Computed values

When wurtzite-derived Zn$_2$PN$_3$ (biaxial ε$_∥$ = +2%, (001) plane) is calculated with HSE06, the average volume per atom is 10.8 A^3/atom.
We ran LDA on ordered CaSrSi$_{0.5}$Ge$_{0.5}$ (No. 115) (under 1.5 GPa pressure) and found that its average volume per atom is 30.5 A^3/atom.
When Ru$_6$TiScB (No. 129) is calculated with r2SCAN, the computed electronic band gap is 0.00 eV.
When Ag3CuRu2 (Amm2) (-1.5% biaxial strain in the (001) plane) is calculated with r2SCAN, the magnetic moment per atom is 0.66 μB/atom.
When antimony pentachloride (SbCl$_5$) (No. 194) is calculated with MS0, the electron band mass is 0.57 m₀.
We ran PBEsol on AlAuSc (No. 190) (biaxial ε$_∥$ = +1.6%, (10$\bar{1}$0) plane) (remark: doubtful: the k-mesh, or the interpolation on it, may be too coarse) and found that its ΔE vs. the undeformed cell is 5.080 meV per atom.
When ordered PuSe$_{0.25}$S$_{0.75}$ (No. 221) is calculated with HSE06, the magnetic moment per atom is 2.86 μB/atom.
When SnCo$_2$Fe$_5$ (No. 139) is calculated with r2SCAN, the average volume per atom is 12.7 A^3/atom.
We ran r2SCAN on ordered AlAs$_{0.375}$Sb$_{0.625}$ (No. 160) and found that its electron band mass is 0.19 m₀.
We ran HSE06+D3(BJ) on Se$_3$Te$_2$ (No. 9) (biaxial ε$_∥$ = +3.6%, (001) plane) and found that its computed electronic band gap is 1.59 eV. Measurements on Te0.4Se0.6 (alloy, P3121) find a band gap of 1.25 eV (film, transmittance and reflectance).
We ran PBEsol on BiAs$_3$Se$_6$ (No. 11) (biaxial ε$_∥$ = +0.75%, (001) plane) and found that its average volume per atom is 24.8 A^3/atom.
When carbon diselenide (CSe$_2$) (No. 194) is calculated with vdW-DF2, the average volume per atom is 19.6 A^3/atom.
We ran PBEsol on Ag$_3$Pt$_2$ (No. 139) and found that its lowest zone-center optical phonon frequency (negative if imaginary) is 55.71 1/cm.
When PbMn$_4$Sr$_2$Si$_3$ (No. 38) is calculated with BEEF-vdW, the magnetic moment per atom is 0.78 μB/atom.
When NbMo2Se4Te2 (P-6m2) (-0.8% uniaxial strain along [11-20]) is calculated with HSE06+D3(BJ), the magnetic moment per atom is 0.09 μB/atom.
When MgNaAsI$_6$ (No. 149) is calculated with SevenNet-l3i5+D3(BJ) (machine-learned potential), the average volume per atom is 35.1 A^3/atom.
When RuSe4 (C2/m) (+1.5% biaxial strain in the (001) plane) is calculated with PBEsol+DMFT, the largest long-lived d-shell local moment in the paramagnetic state is 0.000 μB, the largest instantaneous d-shell moment m$_{inst}$ is 1.377 μB and the effective mass enhancement is 1.063.
When NiPtPdMn (No. 47) (in the unit cell of MnCoPtNi) is calculated with vdW-DF2, the DOS near E$_F$ (about ±0.2 eV) is 0.924 states/eV per atom, the spin polarisation of the electronic states near the Fermi level is 14.54 % and the maximum site-projected spin moment is 3.231 μB.
We ran HSE06 on Ge$_2$Si (No. 139) and found that its computed electronic band gap is 0.00 eV.
We ran PBEsol on Ga$_3$Co$_2$Zr$_3$ (No. 189) and found that its average volume per atom is 16.3 A^3/atom.
We ran GFN1-xTB (tight binding) on CdPd$_7$ (No. 225) and found that its polycrystalline shear modulus in the Voigt-Reuss-Hill approximation is 20.07 GPa, its Hill Young's modulus E$_H$ is 57.12 GPa, its elastic tensor component C$_{11}$ is 139.0 GPa, its elastic tensor component C$_{12}$ is 115.5 GPa, its elastic tensor component C$_{44}$ is 28.76 GPa and its ν$_H$ is 0.423.
We ran AM05 on NbBaS$_3$ (No. 221) (biaxial ε$_∥$ = +1.5%, (001) plane) and found that its average volume per atom is 23.2 A^3/atom.
When VK$_3$Te$_4$ (No. 217) is calculated with LDA, the lowest zone-center optical phonon frequency (negative if imaginary) is 46.89 1/cm.
We ran HSE06 on Na4AuH3 (Fmmm) and found that its computed direct gap E$_g$,dir is 1.761 eV.
When SZO (SrZrO$_3$) (No. 63) (under +3.6% shear between [100] and [001]) is calculated with r2SCAN (remark: doubtful), the orientationally averaged effective hole mass (harmonic average) is 1.840 m₀.
When TiSn3S7Se (R3m) (-1% uniaxial strain along [0001]) is calculated with LAK, the computed direct gap E$_g$,dir is 1.071 eV.
When CoIrNb$_2$ (No. 166) is calculated with HSE12s, the computed electronic band gap is 0.00 eV.
When SnCd$_2$S$_3$ (No. 71) is calculated with PBEsol, the B$_0$ is 73 GPa.
We ran GFN1-xTB (tight binding) on GeC (R3m) and found that its average volume per atom is 12.4 A^3/atom.
We ran v2-sregTM on Fe$_7$Mo (No. 187) (remark: doubtful) and found that its DOS near E$_F$ (about ±0.2 eV) is 0.890 states/eV per atom, its spin polarisation of the electronic states near the Fermi level is -34.00 % and its maximum site-projected spin moment is 2.067 μB.
When RuAsSe (P21) (+3% biaxial strain in the (001) plane) is calculated with HSE06, the computed electronic band gap is 1.69 eV.
We ran r2SCAN on CoRu$_4$WTi$_2$ (No. 12) and found that its computed electronic band gap is 0.00 eV.